DFT results

Formula  Space group  System  expt.  Theory  Remark  Result
Ca₃Li₂Zn₂P₄  P3̄m1, No. 164  -  -  GGA-PBEsol  -  hole effective mass (harmonic mean over directions) 0.270 m₀; shear modulus (VRH average) 45.64 GPa; VRH-averaged elastic modulus E 109.9 GPa; single-crystal elastic constant C11 139.6 GPa; single-crystal elastic constant C12 31.15 GPa
ZnTa₂O₆  Imm2, No. 44  -  -  MACE-MPA-0 (machine-learned potential)  -  shear modulus (VRH average) 70.61 GPa; VRH-averaged elastic modulus E 186.2 GPa; isotropic Poisson ratio (VRH) 0.319; longitudinal wave speed cL in a polycrystal 5.854 km s⁻¹; shear sound speed (polycrystalline) 3.019 km s⁻¹; Debye temperature derived from elastic moduli 434.1 K
Co₃RuGeSi₃  R3, No. 146  -  -  optB86b-vdW  doubtful: it includes the strain energy of another functional's geometry  formation energy from the elements -0.5 eV/atom
FeCoNiPt  Pmmm  -  FeCoNiPt (alloy, Fm-3m): saturation moment per atom 1.452 μB (50 K, isothermal magnetization)  r²SCAN  -  net magnetic moment μ 1.5 μB per atom
Ta3Cu2Al3  P3m1  -  -  PET-OMat-S (machine-learned potential)  -  atomic volume 17 Å³/atom
AsCl2Br  P1  -  -  HSE06+D3  -  largest As–ligand distance in the first coordination shell 2.339 Å
ordered In₀.₅Al₀.₅N  R3m, No. 160  (101̄0) plane strained biaxially by +1.6%, remaining dimensions unchanged  -  r²SCAN  -  average nearest-neighbor distance ⟨dNN⟩ 1.966 Å; shortest N–neighbor distance in the first coordination shell 1.876 Å; largest N–ligand distance in the first coordination shell 2.214 Å
B2 CsI  -  -  refractive index 1.84 (298 K, Na-activated)  HSE06+BSE  -  RI at 589 nm (incl. excitons) 2.011